First-principles data

Within PBE, TiMoGe (R3m) is found to have a mass density of 6.732 g/cm3, an average nearest-neighbour interatomic distance of 2.586 Å, a unit-cell edge length a of 4.198 Å and a mean distance d$_{avg}$ of the 6 nearest atoms from the Ge site of 2.586 Å. K$_3$ClBr$_2$ (P-6m2) (P-6m2 chemical order, 19% hetero-pairs) was studied in PBEsol, where its mass density equals 2.569 g/cm3, its average nearest-neighbour interatomic distance equals 3.223 Å, its unit-cell edge length a equals 4.427 Å and its cell parameter along the c axis equals 23.80 Å. TaWCO (P3m1) was studied in PBE, where its mass density equals 12.66 g/cm3, its average nearest-neighbour interatomic distance equals 2.049 Å, its unit-cell edge length a equals 3.031 Å, its cell parameter along the c axis equals 6.476 Å and its mean distance d$_{avg}$ of the 4 nearest atoms from the O site equals 2.160 Å. Y$_2$NiSiS$_6$ (P4/mmm) was studied in PBEsol, where its mass density equals 4.235 g/cm3, its average nearest-neighbour interatomic distance equals 2.386 Å, its unit-cell edge length a equals 4.457 Å, its cell parameter along the c axis equals 9.019 Å and its mean distance d$_{avg}$ of the 12 nearest atoms from the Y site equals 3.171 Å. Sn6S3Se2Te (P4/mmm) was studied in PBE, where its mass density equals 5.522 g/cm3, its average nearest-neighbour interatomic distance equals 2.975 Å, its unit-cell edge length a equals 4.267 Å, its cell parameter along the c axis equals 18.07 Å and its mean distance d$_{avg}$ of the 6 nearest atoms from the Sn site equals 3.015 Å. Within PBE, Li$_3$PS$_2$Se$_2$ (P-42m) (Cmm2 chemical order, 57% hetero-pairs) (remark: doubtful: the cells may differ in a second way, such as a distortion that only some of them made, so their differences needn't come from the stated change) is found to have a mass density of 2.632 g/cm3, an average nearest-neighbour interatomic distance of 2.277 Å, a unit-cell edge length a of 5.768 Å and a cell parameter along the c axis of 10.39 Å. Within PBE, LiGaSe$_2$ (Ama2) is found to have a mass density of 4.036 g/cm3, an average nearest-neighbour interatomic distance of 2.421 Å, a unit-cell edge length a of 8.215 Å, a unit-cell edge length b of 8.329 Å and a cell parameter along the c axis of 11.28 Å. In experiments on LiGaSe2 (Pna21), the density is 4.24 g/cm³ (single crystal, calculated from X-ray cell). InTe (C2/m) was studied in PBE+D3(BJ), where its mass density equals 6.656 g/cm3, its average nearest-neighbour interatomic distance equals 2.869 Å, its unit-cell edge length a equals 12.33 Å, its unit-cell edge length b equals 4.440 Å, its cell parameter along the c axis equals 4.705 Å and its lattice angle β of the conventional cell equals 110.1 degrees. In experiments on InTe (I4/mcm), the density is 6.29 g/cm³ (298 K). Ir$_3$Ag (Cmmm) was studied in PBEsol, where its mass density equals 19.50 g/cm3, its average nearest-neighbour interatomic distance equals 2.712 Å, its unit-cell edge length a equals 5.480 Å, its unit-cell edge length b equals 7.844 Å, its cell parameter along the c axis equals 2.712 Å and its mean distance d$_{avg}$ of the 12 nearest atoms from the Ir site equals 2.742 Å. Within PBEsol, ordered In$_{0.5}$Al$_{0.5}$P (Pmn2$_1$) is found to have a mass density of 3.721 g/cm3, an average nearest-neighbour interatomic distance of 2.403 Å, a unit-cell edge length a of 4.001 Å, a unit-cell edge length b of 6.935 Å, a cell parameter along the c axis of 6.555 Å and a first-shell ⟨d⟩ at the P site of 2.420 Å. ZnCu$_3$S$_4$ (P4mm) was studied in rev-vdW-DF2, where its mass density equals 4.171 g/cm3, its average nearest-neighbour interatomic distance equals 2.314 Å, its unit-cell edge length a equals 6.399 Å, its cell parameter along the c axis equals 3.736 Å and its mean distance d$_{avg}$ of the 8 nearest atoms from the Zn site equals 2.926 Å. PtAs$_2$ (P-3m1) was studied in PBE+D3(BJ), where its mass density equals 10.59 g/cm3, its average nearest-neighbour interatomic distance equals 2.532 Å, its unit-cell edge length a equals 3.580 Å, its cell parameter along the c axis equals 4.872 Å and its mean distance d$_{avg}$ of the 3 nearest atoms from the As site equals 2.532 Å. In the lab, PtAs2 (sperrylite, Pa-3) shows a density of 10.58 g/cm³ (natural crystal). hexagonal close-packed Pd was studied in PBEsol, where its mass density equals 12.10 g/cm3, its average nearest-neighbour interatomic distance equals 2.719 Å, its unit-cell edge length a equals 2.719 Å, its cell parameter along the c axis equals 4.559 Å and its mean distance d$_{avg}$ of the 12 nearest atoms from the Pd site equals 2.744 Å. In the lab, Pd (cubic, Fm-3m) shows a density of 12.02 g/cm³ (293 K). Within PBE, CoAg (R-3m) is found to have a mass density of 9.508 g/cm3, an average nearest-neighbour interatomic distance of 2.718 Å, a unit-cell edge length a of 2.718 Å, a cell parameter along the c axis of 13.66 Å and a minimum nearest-neighbour distance for Ag of 2.718 Å. Within PBE, Ge2CO6 (C2) is found to have a mass density of 4.008 g/cm3, an average nearest-neighbour interatomic distance of 1.565 Å, a unit-cell edge length a of 7.808 Å, a unit-cell edge length b of 5.018 Å, a cell parameter along the c axis of 5.357 Å and a lattice angle β of the conventional cell of 90.07 degrees. AuScO$_2$ (P4/mmm) was studied in r²SCAN+D3(BJ), where its mass density equals 8.081 g/cm3, its average nearest-neighbour interatomic distance equals 2.170 Å, its unit-cell edge length a equals 4.012 Å, its cell parameter along the c axis equals 3.498 Å and its mean distance d$_{avg}$ of the 4 nearest atoms from the Sc site equals 2.006 Å. AgI (Fm-3m) ((001) plane strained biaxially by +0.8%) was studied in PBEsol, where its mass density equals 7.211 g/cm3, its average nearest-neighbour interatomic distance equals 2.971 Å, its distance from iodine to the closest atom in its first coordination shell equals 2.971 Å, its d$_{max}$ from I to its first coordination shell equals 3.016 Å and its strain along the (001) plane normal equals -0.711 %. Measurements on unstrained AgI (β) find a density of 5.67 g/cm³ (β form or βγ mixture at ordinary temperature). TaVN (P3m1) was studied in PBE, where its mass density equals 11.19 g/cm3, its average nearest-neighbour interatomic distance equals 2.072 Å, its unit-cell edge length a equals 3.012 Å, its cell parameter along the c axis equals 4.644 Å and its mean distance d$_{avg}$ of the 3 nearest atoms from the V site equals 2.028 Å. In2AlP3 (P3m1) was studied in PBE, where its mass density equals 3.953 g/cm3, its average nearest-neighbour interatomic distance equals 2.474 Å, its unit-cell edge length a equals 4.104 Å, its cell parameter along the c axis equals 20.13 Å and its mean distance d$_{avg}$ of the 4 nearest atoms from the P site equals 2.516 Å. LuH3O3 (P63) was studied in PBEsol, where its mass density equals 6.703 g/cm3, its average nearest-neighbour interatomic distance equals 1.172 Å, its unit-cell edge length a equals 6.148 Å, its cell parameter along the c axis equals 3.420 Å and its mean distance d$_{avg}$ of the 12 nearest atoms from the Lu site equals 2.423 Å. Within PBEsol, ordered ZnIn$_{0.5}$Al$_{1.5}$O$_4$ (Cm) is found to have a mass density of 5.145 g/cm3, an average nearest-neighbour interatomic distance of 1.911 Å, a unit-cell edge length a of 17.06 Å, a unit-cell edge length b of 3.148 Å, a cell parameter along the c axis of 5.498 Å and a lattice angle β of the conventional cell of 96.50 degrees. VAsBr (Cmmm) was studied in PBEsol, where its mass density equals 5.498 g/cm3, its average nearest-neighbour interatomic distance equals 2.441 Å, its unit-cell edge length a equals 8.578 Å, its unit-cell edge length b equals 8.954 Å, its cell parameter along the c axis equals 3.236 Å and its mean distance d$_{avg}$ of the 3 nearest atoms from the Br site equals 2.517 Å. Within PBEsol, rock salt LaP ((001) plane strained biaxially by -1.5%) is found to have a mass density of 5.413 g/cm3, an average nearest-neighbour interatomic distance of 2.946 Å, a distance from lanthanum to the closest atom in its first coordination shell of 2.946 Å, a d$_{max}$ from La to its first coordination shell of 3.004 Å and a strain along the (001) plane normal of 0.440 %. Measurements on unstrained LaP (Fm-3m) find a density of 5.157 g/cm³ (X-ray). Au$_2$S$_3$ (Fdd2) was studied in PBE, where its mass density equals 7.550 g/cm3, its average nearest-neighbour interatomic distance equals 2.371 Å, its unit-cell edge length a equals 11.71 Å, its unit-cell edge length b equals 14.42 Å, its cell parameter along the c axis equals 5.108 Å and its first-shell ⟨d⟩ at the S site equals 2.402 Å. Experiment gives Au2S3 (amorphous) a density of 8.75 g/cm³. Within PBE, WSe$_3$ (P2$_1$/c) is found to have a mass density of 5.203 g/cm3, an average nearest-neighbour interatomic distance of 2.367 Å, a unit-cell edge length a of 8.128 Å, a unit-cell edge length b of 8.797 Å, a cell parameter along the c axis of 8.805 Å and a lattice angle β of the conventional cell of 121.4 degrees. Within PBE, Ni2HfSnO6 (R3) is found to have a mass density of 7.383 g/cm3, an average nearest-neighbour interatomic distance of 2.055 Å, a unit-cell edge length a of 5.316 Å, a cell parameter along the c axis of 14.07 Å and a mean distance d$_{avg}$ of the 6 nearest atoms from the Sn site of 2.123 Å. Within PBEsol, Na$_2$Cd$_3$Se$_4$ (P-43m) is found to have a mass density of 4.646 g/cm3, an average nearest-neighbour interatomic distance of 2.706 Å, a unit-cell edge length a of 6.299 Å and a mean distance d$_{avg}$ of the 5 nearest atoms from the Se site of 2.720 Å. Sc$_4$Al$_3$N$_7$ (R-3m) (R-3m chemical order, 14% hetero-pairs) was studied in r2SCAN, where its mass density equals 4.221 g/cm3, its average nearest-neighbour interatomic distance equals 2.151 Å, its unit-cell edge length a equals 3.053 Å and its cell parameter along the c axis equals 52.45 Å. δ-TiH$_2$ ((110) plane strained biaxially by -2.25%) was studied in PBE, where its mass density equals 3.869 g/cm3, its average nearest-neighbour interatomic distance equals 1.892 Å, its distance from titanium to the closest atom in its first coordination shell equals 1.892 Å, its d$_{max}$ from Ti to its first coordination shell equals 1.929 Å and its strain along the (110) plane normal equals 3.614 %. Experiment gives unstrained TiH2 (fcc, Fm-3m) a density of 3.75 g/cm³. Within PBE, EuGe2-type BaSi$_2$ is found to have a mass density of 4.199 g/cm3, an average nearest-neighbour interatomic distance of 2.733 Å, a unit-cell edge length a of 4.069 Å, a cell parameter along the c axis of 5.337 Å and a mean distance d$_{avg}$ of the 6 nearest atoms from the Ba site of 3.309 Å. Measurements on it find a density of 4.26 g/cm³ (high-pressure form, EuGe2 type) and a = 4.047, c = 5.33 Å (experimental value quoted from Evers). HfGeZr2Se8 (P-42m) was studied in PBE, where its mass density equals 6.284 g/cm3, its average nearest-neighbour interatomic distance equals 2.592 Å, its unit-cell edge length a equals 6.580 Å, its cell parameter along the c axis equals 6.502 Å and its first-shell ⟨d⟩ at the Se site equals 2.644 Å. Within PBE+D3(BJ), W2MoReSe8 (Pm) is found to have a mass density of 8.754 g/cm3, an average nearest-neighbour interatomic distance of 2.531 Å, a unit-cell edge length a of 5.896 Å, a unit-cell edge length b of 3.252 Å, a cell parameter along the c axis of 12.74 Å and a lattice angle β of the conventional cell of 95.57 degrees.